Calculated properties

formula  space group  theory  remark  volume [Å³/atom]  experiment
AsISr2  #166  PET-OMAD-S (machine-learned potential)  -  34.6  -
Bi3Sb2Te2  C2/m  r²SCAN  -  35.7  -
HfZrMo  I4mm  r²SCAN  -  20.1  -
Hf2Mn2S8Zr  #5  HSE  -  21.7  -
AsScY  #129  PET-MAD-S 1.6 (machine-learned potential)  -  22.4  -
La2MgY  #99  GGA-PBEsol  -  30.7  -
NiPt2Zr3  #11  r²SCAN  -  18.3  -
B6CrV2  #191  SevenNet-0 (machine-learned potential)  -  7.7  -
H6SiSr  #166  SCAN  -  9.6  -
Al5Ni2RuTi2  #123  r²SCAN  -  13.9  -
Ag4PtZn4  #8  PET-OMat-S (machine-learned potential)  -  16.2  -
HfZrCl4Br4  P2  PET-MAD-S 1.6+D3(BJ) (machine-learned potential)  -  30.1  -
AsSeCl  P3m1  r2SCAN+D3(BJ)  -  23.9  -
GaNiZr4  #97  GGA-PBEsol  -  18.7  -
Pt2AuPd5  I4/mmm  PET-OMAD-S (machine-learned potential)  -  14.9  -
Ta4Nb3  R-3m  r²SCAN  -  18.0  -
AgAuCl6Cs2  #139  GGA-PBEsol  -  28.4  volume = 29.98 Å³/atom (diffraction)
MoO3Y  #62  GGA-PBEsol  not the ground state; doubtful  11.5  -
C2Ge3Si4Sn  #44  r²SCAN  -  17.3  -
Al2AsSb  #156  HSE  -  26.0  -
Co3Mo2Nb2  #156  SOGGA  -  13.4  -
AsAu2Pd10Sb  #139  r²SCAN  -  16.6  -
BaAg  Pnma  GGA-PBEsol  -  34.1  volume = 35.86 Å³/atom (diffraction)
Bi3Ga2Mg3  #69  BEEF-vdW  -  26.2  -
monoclinic Cu2GeS3  Cc  HSE  -  18.6  -
CdCl6CsSc  #149  PET-OMat-S (machine-learned potential)  -  34.6  -
Au8CuTi  #12  GGA-PBEsol  -  16.3  -
CaLa2Zn  Immm  GGA-PBEsol  -  29.8  -
Si4Ta3Ti2  #14  MACE-MPA-0 (machine-learned potential)  -  15.8  -
B8Mo2ReW  #6  r²SCAN  -  9.1  -
Cu4Hf3Si4  #71  GGA-PBEsol  -  14.3  -
MoNb2Ta8W  #139  PET-MAD-S 1.6 (machine-learned potential)  -  17.7  -